DFT results

[DFT-r2SCAN] ThOSe (thorium oxyselenide) (space group P4/nmm): energy of cohesion = 6.98 eV atom⁻¹
[G₀W₀@r2SCAN] zinc-blende BeSe (space group F-43m), on the r2SCAN structure: theoretical minimum direct band gap = 6.14 eV; vs observed: smallest direct gap = 5.5 eV (zincblende, direct gap at zone centre)
[vdW-DF3-opt2] triclinic ruthenium tetraphosphide: theoretical minimum direct band gap = 1.24 eV; vs observed: band gap = 0.64 eV (h, triclinic, powder, 400 to 550 K, thermal gap, twice the resistivity activation energy, resistivity vs temperature)
[PBE0] rutile nickel(II) fluoride (space group P4₂/mnm): theoretical minimum direct band gap = 6.77 eV; vs observed: band gap = 9.0 eV
[optB88-vdW] spinel zinc gallate (space group Fd3̄m): lattice constant a = 8.421 Å; vs observed: a = 8.334 Å (spinel, single crystal)
[DFT-HSE06] KH₃Se₂O₆ (potassium trihydrogen selenite) (space group Pbcn): theoretical minimum direct band gap = 6.47 eV; vs observed: optical gap = 4.88 eV (single crystal, 293 K, optical absorption edge)
[DFT-PBE] K₂Mo₃O₁₀ (potassium trimolybdate) (space group C2/c): electronic contribution to the dielectric constant = 3.09
[DFT-r2SCAN] A15 IrTi₃ (space group Pm3̄n): lattice constant a = 5.003 Å; vs observed: a = 5.009 Å (A15)
[HSE06+D3] Rb2CuVS4 (space group Fddd): formation energy = -1.14 eV atom⁻¹
[r2SCANh] LuSi (lutetium monosilicide) (space group Cmcm): cell volume per atom = 19.9 Å³ per atom
[revPBE] rocksalt lithium hydride: cell volume per atom = 8.4 Å³ per atom; vs observed: volume = 8.16 Å³/atom (diffraction)
[optB86b-vdW] L21 GaTiCo₂: total magnetic moment per atom = 0.25 μB per atom; vs observed: saturation moment per atom = 0.2 μB (L2_1)